Simulation summary

formula; space group; system; functional; remark; volume [Å³/atom]; measured
α-Sn; Fd-3m; -; r2SCAN meta-GGA; -; 35; volume 34.19 Å³/atom (diffraction)
monoclinic NiAl7; C2/m; (001)-plane biaxial strain: -1.5%; EAM (force field); -; 15; -
orthorhombic Ba3SnTi2O9; Amm2; -; rigid-ion Morse (force field); doubtful; 13; -
monoclinic PtPdSe4; P2_1/c; (010)-plane biaxial strain: -1%; GGA-PBEsol; -; 21; -
tetragonal strontium hafnate; P4/mbm; -; WC; -; 14; -
orthorhombic TaNbN2; Imm2; Imm2-ordered, unlike-pair fraction 75%; PET-OMat-S (machine-learned potential); -; 11; -
In2AsSb; P-4m2; -2.25% biaxial strain in the (100) plane; PET-OMAD-S+D3(BJ) (machine-learned potential); -; 30; -
tetragonal W3MoO12; P4/mmm; -2% [001] uniaxial strain; GGA-PBEsol; -; 14; -